Computed values

ZrTi3Si4 (space group Cm), +1% uniaxial strain along [100] by SG4 -> atomic volume 15.3 Å3/atom
Nb2Pd3 (space group Immm), ε_[010] = +3%, uniaxial by PBEsol -> atomic volume 15.6 Å3/atom
YGe3 (space group Cmcm) by r²SCAN+D3(BJ)-ATM -> atomic volume 20.4 Å3/atom
ordered MgS0.5Se0.25Te0.25 (space group Cm) by PBEsol+D3(BJ) -> atomic volume 25.5 Å3/atom
rhombohedral Al4C3 (space group R-3m) by MACE-MPA-0+D3(BJ) (machine-learned potential) -> atomic volume 11.4 Å3/atom; vs measured: volume = 11.42 Å³/atom (diffraction)
W2C (space group I4/mcm) by PBEsol -> atomic volume 11.8 Å3/atom
ordered Cd0.25Zn0.75Se0.75Te0.25 (space group R3m) by PBEsol -> atomic volume 25.1 Å3/atom
Rh3AsP (space group I212121) by BEEF-vdW -> atomic volume 15.1 Å3/atom
MgZnCd5Te7 (space group Cm), P = 1 GPa by PBEsol -> atomic volume 32.3 Å3/atom
rhombohedral ZIS, ε_biax = +1.5% in the (0001) plane by PET-OMAD-S+D3(BJ) (machine-learned potential) -> atomic volume 22.0 Å3/atom; vs measured: unstrained ZnIn2S4 (R3m): volume = 22.65 Å³/atom (diffraction)
BiAsSe3 (space group R3m), at 3 GPa by LDA -> atomic volume 23.1 Å3/atom
ZnV2O6 (zinc metavanadate) (space group C2), ε_biax = +1.5% in the (100) plane by PET-OMat-S (machine-learned potential) -> atomic volume 14.9 Å3/atom
Nb2WC2 (space group R3m) by r²SCAN+SOC -> atomic volume 12.4 Å3/atom
TeO3 (tellurium trioxide) (space group Pnna) by MACE-MPA-0 (machine-learned potential) -> atomic volume 13.7 Å3/atom; vs measured: TeO3 (R-3c): volume = 11.35 Å³/atom (diffraction)
Ba2IrO4 (space group I4/mmm), ε_biax = +1% in the (110) plane by PET-MAD-S 1.6 (machine-learned potential) -> atomic volume 15.5 Å3/atom
ordered Rb0.5K0.5O (space group C2/c), ε_[001] = +0.75%, uniaxial by PET-MAD-S 1.6+D3(BJ) (machine-learned potential) -> atomic volume 20.0 Å3/atom
Zn2InPN4 (space group Pmn21) by PBEsol -> atomic volume 11.4 Å3/atom
Ta5V (space group P4/mmm) by PBEsol -> atomic volume 16.9 Å3/atom
CaMgSe2 (space group P4/mmm) by PET-OMAD-S (machine-learned potential) -> atomic volume 23.0 Å3/atom
Ga2BN2P (space group Imm2), ε_[001] = +2%, uniaxial by PBEsol -> atomic volume 11.6 Å3/atom
Ga6N2P3As (space group P3m1) by PBEsol -> atomic volume 17.4 Å3/atom
ordered InP0.75Sb0.25 (space group I-42m) by PBEsol -> atomic volume 27.4 Å3/atom
Ga2O3 (gallium(III) oxide) (space group R3m), ε_biax = -1.5% in the (0001) plane by MACE-MPA-0 (machine-learned potential) -> atomic volume 10.4 Å3/atom; vs measured: unstrained Ga2O3 (C2/m): volume = 10.44 Å³/atom (273 K, diffraction)
GaAl4P2N3 (space group C2) by r2SCAN -> atomic volume 13.8 Å3/atom
BaRh2Sn (space group R-3m), ε_[0001] = -1.5%, uniaxial by HSE06 -> atomic volume 24.4 Å3/atom
Y4BiAsO4 (space group Cmmm) by HSE06 -> atomic volume 19.1 Å3/atom
Rb2NaRhI4Br2 (space group C2/m) by MACE-MPA-0+D3(BJ) (machine-learned potential) -> atomic volume 35.9 Å3/atom
Co2Sn3Pb (space group Fmm2) by PET-OMat-S (machine-learned potential) -> atomic volume 19.3 Å3/atom
BaRu2GeP (space group I4mm) by PBEsol -> atomic volume 19.6 Å3/atom
CaScZn4 (space group Pmmm), ε_biax = -1% in the (001) plane by PET-MAD-S 1.6 (machine-learned potential) -> atomic volume 18.5 Å3/atom
SrRuGa (space group P4/nmm) by MS-B86bl -> atomic volume 24.3 Å3/atom
BaTiN2 (space group I-42d), P = 20 GPa by r2SCAN -> atomic volume 14.6 Å3/atom